Calculated properties

compound & symmetry & system & expt. & functional & remark & result \\
\hline
HfTiSi2 & - & (100) film, about 7 Å thick (on the ordered crystal's own axes), with V for the outermost Ti & - & DFT (PBE) & - & workfunction 4.00 eV \\
TiS2 & - & Al substituting for Ti in a sheet, 25% Al & - & PW91 & doubtful & DOS near EF (about ±0.4 eV) 0.240 states/eV per atom \\
HfNBr & Pmmn & neutral missing Hf atom, 24-site supercell & - & DFT-LDA & - & total spin moment per cell 0.002 Bohr magnetons; max. atomic spin moment ms 0.002 Bohr magnetons \\
Co₂AlFe & P4/mmm & - & - & DFT (PBEsol) & doubtful: it includes the strain energy of another functional's geometry & mixing energy relative to CoFe and CoAl in the Pm3̄m structure 6.984 meV atom⁻¹ \\
NaGeI3 & P21/m & sheet, 1 layer & - & PBE+D3(BJ) & - & average nearest-neighbor distance ⟨dNN⟩ 2.807 angstrom; thickness between the outermost atoms 4.744 angstrom; unit cell dimension a 6.282 angstrom; unit-cell edge length b 8.400 angstrom \\
SnGe₇ & Amm2 & neutral missing Sn atom, 32-atom cell, Sn-rich growth conditions & - & r2SCAN meta-GGA & - & formation enthalpy 2.37 eV \\
Pd & Fm-3m & - & plasma energy = 5.67 eV (from infrared Drude fit, optical) & DFT (PBEsol) & - & directionally averaged bare plasma frequency 7.473 eV; direction-averaged ρλ 4.069 10⁻¹⁶ Ω m² \\
BN & P6̄m2 & ε_biaxial = -3%, strain plane (0001) & unstrained BN (P-6m2): optical gap = 6.04 eV (deep-UV cryogenic micro-photoluminescence of the exciton) & HSE06@PBE & - & calculated width of the largest electronic gap close to EF 5.790 eV; calculated ε(lowest unoccupied) − ε(highest occupied) 5.790 eV \\
Ge₅SiN₈ & R3̄m & Bi substituting for Ge (4-fold site), 1 out of 10 & - & r2SCAN meta-GGA & - & substitution energy 4.59 eV \\
NaLi₇B₄O₁₀ & P1 & - & - & DFT-LDA & - & conduction-band effective mass 0.69 m₀ \\
Sn₂Ge₃Se₂Te₃ (010) surface & Cm & 8.3-Å-thick slab & - & DFT (PBE) & - & electron affinity (EA) 3.95 eV \\
In₃AlO₆ & R3 & neutral In-on-Al antisite, 40-site supercell & - & DFT-LDA & - & avg. 1NN radial relaxation around the defect (+ outward, − inward) 0.171 angstrom; maximum host-atom displacement Δr_max 0.212 angstrom \\
TaAsP (100) surface & C2/m & 16.1-Å-thick slab & - & DFT (PBE) & - & workfunction 4.72 eV \\
ilmenite-type MnNiO₃ & - & - & ordered moment = 2.2 μB (for Mn, neutron diffraction) & r2SCAN meta-GGA & not the ground state & max. atomic spin moment ms 3.022 Bohr magnetons \\
SrPd₂Ge₂ & I4/mmm & - & a = 4.409, c = 10.127 Å (X-ray diffraction) & r2SCAN meta-GGA & - & unit cell dimension a 4.403 angstrom; c-axis lattice parameter 10.28 angstrom \\
Nb2S3Se & P3m1 & neutral S vacancy (site 1 of 3), 24-atom cell & - & PBE+D3(BJ) & - & avg. 1NN radial relaxation around the defect (+ outward, − inward) 0.151 angstrom; maximum host-atom displacement Δr_max 0.388 angstrom \\
Rb2SbBr6 & Fm-3m & - & - & DFT (PBEsol) & doubtful & DOS near EF (about ±0.4 eV) 0.234 states/eV per atom \\
Co₂ZrSi₂ & I4/mmm & Ni substituting for Co, 1 out of 10 & - & DFT (PBEsol) & - & unit cell dimension a 3.703 angstrom; c-axis lattice parameter 9.609 angstrom; ⟨dNN⟩ (dopant site, 4-fold coordination) 2.243 angstrom; lattice volume change on a per-atom basis 0.161 % \\
ZnSnN₂ (112̄0) surface & P3m1 & 6.8-Å-thick slab & - & HSE06 hybrid DFT & - & calculated lowest direct bandgap 0.799 eV \\
WMoS₂Te₂ & Cm & sheet, layer number N = 1 & - & rev-vdW-DF2 & - & E_vac − E_VBM 5.27 eV \\
CdI2-type FeBr2 & P-3m1 & - & - & rVV10 & - & calculated E_gap 0.00 eV \\
Sn2GeSi & Pmm2 & - & - & PBE+D3 & doubtful: it includes the strain energy of another functional's geometry & E_form 0.12 eV per atom \\
MnFe₂Co & P2/m & - & - & MACE-MPA-0 (machine-learned potential) & - & compression modulus 157 GPa \\
Cd (001) surface & Fm3̄m & 9.0-Å-thick slab & Cd (phase not stated): mean surface energy = 0.67 J/m² (573 K) & SevenNet-0 (machine-learned potential) & - & surface energy 0.38 J m⁻² \\
Co₂AlO₄ & Imma & Cu substituting for Co (4-fold site), 1 out of 8 & - & DFT (PBE) & - & unit cell dimension a 5.738 angstrom; unit-cell edge length b 5.750 angstrom; c-axis lattice parameter 8.150 angstrom; ⟨dNN⟩ (dopant site, 4-fold coordination) 1.978 angstrom; lattice volume change on a per-atom basis 0.145 % \\
Hf₂TiVO₈ & Cm & - & - & DFT (PBEsol) & - & unit cell dimension a 12.52 angstrom; unit-cell edge length b 3.838 angstrom; c-axis lattice parameter 6.705 angstrom; β (conventional cell) 106.4 deg \\
Au₂In₃Sn (101̄1) surface & R3̄m & 4.0-Å-thick slab & - & r2SCAN meta-GGA & - & DOS near EF (about ±0.2 eV) 0.560 states/eV per atom \\
diamond-cubic Ge & Fd-3m & (111) surface, 10.0 Å film, hydrogen-capped & - & DFT-LDA & - & calculated E_gap 0.66 eV \\
GaBAl6N8 & F-43m & - & - & PBE+D3(BJ) & doubtful: it includes the strain energy of another functional's geometry & E_form -1.20 eV per atom \\
Sn₂ZrTiO₆ & P4mm & - & - & DFT (PBEsol) & - & conduction-band effective mass 0.32 m₀ \\
ScTlS₂ (112̄0) surface & P6₃/mmc & 5.6-Å-thick slab & - & PET-OMat-S (machine-learned potential) & - & surface energy 0.54 J m⁻² \\
Hg2ZnTe3 & Imm2 & (010) surface, 13.7 Å film & - & HSE06 hybrid DFT & - & calculated lowest direct bandgap 1.188 eV \\